Calculated properties

Compound & Space group & Method & Calculated smallest direct gap [eV] & experimental value \\
\hline
Zn2Mo3O8 & P63mc & r2SCAN+U & 2.41 & smallest direct gap = 1.9 eV (single crystal, photoelectrochemical photocurrent spectrum) \\